DFT results

Calculations on ordered Ge0.875Si0.125 (R3m) with HSE06 yield a volume of 22.6 Å³ per atom.
With r2SCAN, we obtain for Cs2POF5 (I4mm) a volume of 19.6 Å³ per atom.
Calculations on LiH3S2 (C2/m) with SevenNet-0+D3(BJ) (machine-learned potential) yield a volume of 15.6 Å³ per atom.
Calculations on Ra2ZrSnO6 (Fm-3m) (+1% biaxial strain in the (001) plane) with r2SCAN yield a volume of 15.1 Å³ per atom.
With r2SCAN, we obtain for BaAg2SiS3Se (P1) a volume of 24.0 Å³ per atom.
Calculations on Si2GeSn (R-3m) with TM yield a volume of 23.8 Å³ per atom.
Calculations on ZrTa2Nb3 (P4/mmm) with r2SCAN yield a volume of 18.8 Å³ per atom.
Calculations on MgTaNi2 (P4/mmm) with PET-OMAD-S (machine-learned potential) yield a volume of 14.5 Å³ per atom.
Calculations on ordered In0.8Al0.2As0.4Sb0.6 (Cm) with HSE06 yield a volume of 31.0 Å³ per atom.
Calculations on MgZn5CdS7 (Cm) with MACE-MPA-0 (machine-learned potential) yield a volume of 21.4 Å³ per atom.
With r2SCAN, we obtain for NiAuCu2 (R3m) a volume of 13.0 Å³ per atom.
Calculations on beta-mercury sulfide (F-43m) with LDA yield a volume of 24.8 Å³ per atom. Experiment gives it a volume of 25.05 Å³/atom (diffraction).
Calculations on CdHfSb (P4/nmm) with PBEsol yield a volume of 22.7 Å³ per atom.
With rVV10, we obtain for tungsten(VI) dichloride dioxide (WO2Cl2) (Pmc21) (-2% biaxial strain in the (100) plane) a volume of 23.2 Å³ per atom.
With PET-OMAD-S+D3(BJ) (machine-learned potential), we obtain for ordered Zr0.75Ti0.25S2 (R-3m) a volume of 20.1 Å³ per atom.
Calculations on Zr3SiSe (Cmcm) (+2.4% biaxial strain in the (001) plane) with PBEsol yield a volume of 20.6 Å³ per atom.
With HSE06, we obtain for chalcopyrite copper aluminum diselenide a volume of 21.9 Å³ per atom. Experimentally, it has a volume of 21.54 Å³/atom (diffraction).
With N12, we obtain for Ta6C5 (C2/m) a volume of 11.6 Å³ per atom.
Calculations on SrPt2ZnIn (I-4m2) with PBEsol yield a volume of 20.9 Å³ per atom.
Calculations on ordered Ga0.25Al0.75Sb (R3m) with HSE06 yield a volume of 29.3 Å³ per atom.
Calculations on MgZn2P2 (P-3m1) with r2SCAN yield a volume of 17.3 Å³ per atom.
Calculations on MgAgTe2 (Amm2) with PBEsol yield a volume of 25.2 Å³ per atom.
With r2SCAN, we obtain for Ba3SrC8 (C2) a volume of 22.4 Å³ per atom.
Calculations on Cu3Au-type PtCu3 (+2.4% biaxial strain in the (001) plane) with r2SCAN yield a volume of 12.6 Å³ per atom.